{"compound": "MgCd4ZnS6", "space_group": "P3m1", "method": "PET-MAD-S 1.6 (machine-learned potential)", "remark": "without LO-TO splitting", "highest zone-center phonon frequency [cm-1]": 384}
{"compound": "SrSiSn3", "space_group": "Fmm2", "method": "PET-OMAD-S (machine-learned potential)", "remark": "without LO-TO splitting", "highest zone-center phonon frequency [cm-1]": 268}
{"compound": "MgTa2O6", "space_group": "Imm2", "method": "MACE-MPA-0 (machine-learned potential)", "remark": "without LO-TO splitting", "highest zone-center phonon frequency [cm-1]": 905}
{"compound": "CaClI", "space_group": "C2/m", "system": "1.5 GPa", "method": "HSE06+D3", "remark": "without LO-TO splitting", "highest zone-center phonon frequency [cm-1]": 251}
{"compound": "GaAl3PSb3", "space_group": "R3m", "method": "PET-MAD-S 1.6 (machine-learned potential)", "remark": "without LO-TO splitting", "highest zone-center phonon frequency [cm-1]": 419}
{"compound": "GeO2", "space_group": "Ima2", "system": "uniaxial strain ∥ [100]: -2%", "method": "DFT (r2SCAN)", "remark": "without LO-TO splitting", "highest zone-center phonon frequency [cm-1]": 1012, "expt.": "unstrained GeO2 (rutile-type, P42/mnm): highest zone-centre phonon = 873 cm⁻¹ (300 K, micro-Raman spectroscopy)"}
{"compound": "HfNbCr4", "space_group": "F-43m", "system": "(110) in-plane biaxial strain of +1.5%", "method": "MACE-MPA-0 (machine-learned potential)", "remark": "without LO-TO splitting", "highest zone-center phonon frequency [cm-1]": 291}
{"compound": "Hf3NbC4", "space_group": "Cmmm", "method": "hybrid DFT (HSE06)", "remark": "without LO-TO splitting", "highest zone-center phonon frequency [cm-1]": 738}
{"compound": "TaW5Nb2", "space_group": "I4/mmm", "method": "PET-OMat-S (machine-learned potential)", "remark": "without LO-TO splitting", "highest zone-center phonon frequency [cm-1]": 260}
{"compound": "SrCaO2", "space_group": "P4/mmm", "method": "DFT (r2SCAN)", "remark": "without LO-TO splitting", "highest zone-center phonon frequency [cm-1]": 386}
{"compound": "KInC2O6", "space_group": "R-3", "system": "+1.6% biaxial strain in (0001), no Poisson relaxation", "method": "DFT (r2SCAN)", "remark": "without LO-TO splitting", "highest zone-center phonon frequency [cm-1]": 1400}
{"compound": "Cd4Hg2S4TeSe", "space_group": "P1", "system": "(001) in-plane biaxial strain of +3%", "method": "Stillinger-Weber (force field)", "remark": "without LO-TO splitting", "highest zone-center phonon frequency [cm-1]": 347}
{"compound": "SiGe", "space_group": "C2/m", "method": "DFT (r2SCAN)", "remark": "without LO-TO splitting", "highest zone-center phonon frequency [cm-1]": 489, "expt.": "Si0.5Ge0.5 (diamond-type random alloy, Fd-3m): highest zone-centre phonon = 490 cm⁻¹ (film, 300 K, Raman scattering)"}
{"compound": "Ca2FeAgO6", "space_group": "R-3", "method": "DFT (r2SCAN)", "remark": "without LO-TO splitting", "highest zone-center phonon frequency [cm-1]": 591}
{"compound": "stannite Cu2HgSiTe4", "space_group": "I-42m", "system": "+0.8% uniaxial strain along [100]", "method": "DFT-PBEsol", "remark": "without LO-TO splitting", "highest zone-center phonon frequency [cm-1]": 347}
{"compound": "Nb3Ru4Al", "space_group": "Cmmm", "method": "SevenNet-0 (machine-learned potential)", "remark": "doubtful: it relaxed to a cell whose proportions differ from the given one's by over 8%; without LO-TO splitting", "highest zone-center phonon frequency [cm-1]": 269}
{"compound": "Hf3MnO", "space_group": "Pm-3m", "method": "DFT (r2SCAN)", "remark": "without LO-TO splitting", "highest zone-center phonon frequency [cm-1]": 516}
{"compound": "Heusler TiCo2Al", "method": "rVV10", "remark": "without LO-TO splitting", "highest zone-center phonon frequency [cm-1]": 336}
{"compound": "Zr2Se", "space_group": "P63/mmc", "system": "+0.5% biaxial strain in the (11-20) plane", "method": "DFT (r2SCAN)", "remark": "without LO-TO splitting", "highest zone-center phonon frequency [cm-1]": 239}
{"compound": "LuScTi4Co6", "space_group": "I4/mmm", "method": "PET-OMat-S (machine-learned potential)", "remark": "without LO-TO splitting", "highest zone-center phonon frequency [cm-1]": 288}
{"compound": "GeSi5C5Sn", "space_group": "P3m1", "method": "hybrid DFT (HSE06)", "remark": "without LO-TO splitting", "highest zone-center phonon frequency [cm-1]": 892}
{"compound": "MgAl2O4", "space_group": "Cmcm", "system": "uniaxial strain ∥ [001]: -0.5%", "method": "DFT (r2SCAN)", "remark": "without LO-TO splitting", "highest zone-center phonon frequency [cm-1]": 814, "expt.": "unstrained MgAl2O4 (cubic spinel, Fd-3m): highest zone-centre phonon = 768 cm⁻¹ (single crystal, confocal Raman)"}
{"compound": "B2 TiCo", "space_group": "Pm-3m", "system": "+3% biaxial strain in the (110) plane, other dimensions held", "method": "DFT (r2SCAN)", "remark": "without LO-TO splitting", "highest zone-center phonon frequency [cm-1]": 228}
{"compound": "BTe", "space_group": "P-3m1", "method": "r2SCAN+D3(BJ)", "remark": "without LO-TO splitting", "highest zone-center phonon frequency [cm-1]": 999}